Simulation summary

PdTe2 [P-3m1] by HSE06 -> V/N 24.4 A^3/atom; vs measured: volume = 23.90 Å³/atom (113 K, diffraction)
TlYbF3 [Pm-3m] by DD-PBE0 -> lowest photon energy hν with α ≥ 10 μm⁻¹ 7.138 eV, reflectance R at λ = 589 nm 5.924 %, refractive index at 589 nm 1.643, imaginary refractive index (589 nm) 0.000, refractive index at 193 nm 1.926, imaginary refractive index (193 nm) 0.000
SrCoSn2Ge [I4mm] by r2SCAN -> crystal density 6.772 g/cm³, mean nearest-neighbour (NN) spacing 2.569 Å, cell parameter a 4.590 Å, cell parameter along the c axis 10.63 Å, mean distance d_avg of the 5 nearest atoms from the Co site 2.471 Å
AlGaTeSSe [Pc] by r2SCAN -> distance from aluminum to the closest atom in its first coordination shell 2.272 Å, longest Al–neighbour distance in the first coordination sphere 2.668 Å
Pd2Zn3 [P-3m1] by TM (remark: doubtful: the cell isn't fully relaxed) -> V/N 15.6 A^3/atom
Sr3WO6 [Fm-3m], at p = 3 GPa by PBEsol -> conduction-band effective mass 0.74 m_0
In2CuMnS4 [Amm2] by TASK -> density of electronic states g(E) within roughly 0.2 eV on either side of the Fermi level 0.312 states/eV per atom, DOS spin polarization near E_F -74.49 %, maximum local spin moment 4.249 Bohr magnetons
MoCo2Pt [I4/mmm] by TASK (remark: doubtful) -> density of electronic states g(E) within roughly 0.2 eV on either side of the Fermi level 0.907 states/eV per atom, average band velocity magnitude at E_F 3.576 10⁵ m/s, DOS spin polarization near E_F -24.64 %, maximum local spin moment 1.329 Bohr magnetons